First-principles data

[DFT (PBE)] wurtzite InAs (remark: without LO-TO splitting): highest optical phonon frequency at Γ = 201 cm-1; vs lab value: InAs (P63mc): highest zone-centre phonon 217.2 cm⁻¹ (nanostructure, 78 K, Raman scattering)
[DFT (PBE)] Ba3ZrRu2O9 (space group P-3m1): C13 = 105.2 GPa, C33 = 268.9 GPa, C44 = 97.79 GPa
[PBE0@PBE] ordered Ga0.75Al0.25As (space group P3m1), biaxially strained by +0.5% in the (0001) plane: calculated energy gap = 1.99 eV; vs lab value: Ga0.75Al0.25As (alloy, F-43m): band gap 1.81 eV (film, 300 K, direct, reflectivity)
[r2SCAN meta-GGA] Zr2S3Se, sheet: ionization energy = 7.01 eV
[DFT (PBEsol)] CoPt3Ni2 (space group C2/m), biaxially strained by -1.5% in the (001) plane: lattice constant a = 8.422 Å, b lattice parameter = 2.633 Å, c-axis lattice parameter = 7.574 Å, ρ = 16.44 g/cc, mean NN distance = 2.567 Å, minimum distance from Pt to its nearest neighbors = 2.560 Å
[MACE-MPA-0+D3(BJ) (machine-learned potential)] B2AsSb (space group P-4m2), biaxially strained by +2% in the (001) plane: mean atomic volume = 15.9 Å^3/atom
[PET-OMAD-S+D3(BJ) (machine-learned potential)] AuAgTe4 (space group P2/c), uniaxial strain ε = -0.75% along [010] (remark: doubtful: it relaxed to a cell whose proportions differ from the given one's by over 8%; without LO-TO splitting): highest optical phonon frequency at Γ = 151 cm-1; vs lab value: unstrained AuAgTe4 (P2/c): highest zone-centre phonon 158 cm⁻¹ (300 K, polarized Raman)
[Tersoff (force field)] GeSi7 (space group Pm), +4.5% shear strain between [010] and [100]: minimum optical phonon frequency ω_min at the Γ point (imaginary modes negative) = 135.4 cm-1